Computed values

- InGa3N4 [Cm], (010) surface, 4.9 Å film: HSE06@PBE calculated band gap 1.98 eV; vs expt.: InGa3N4 (alloy, P63mc): band gap = 2.55 eV (film, 105 nm, 295 K, optical transmission)
- monoclinic zirconia [P21/c], (010) facet, film thickness 5.2 Å: HSE06@PBE calculated band gap 3.67 eV; vs expt.: bulk ZrO2 (monoclinic, P21/c): band gap = 5.83 eV (direct)